trigonal AlSiAs4Te3 (space group No. 147) was studied in r²SCAN+rVV10, where its formation energy from the elements equals -0.2 eV per atom.

Within r2SCAN meta-GGA, D024 HfPd3 (space group No. 194) is found to have a formation energy from the elements of -0.9 eV per atom. In experiments on it, the formation enthalpy is -354 kJ/mol, or -0.917 eV per atom.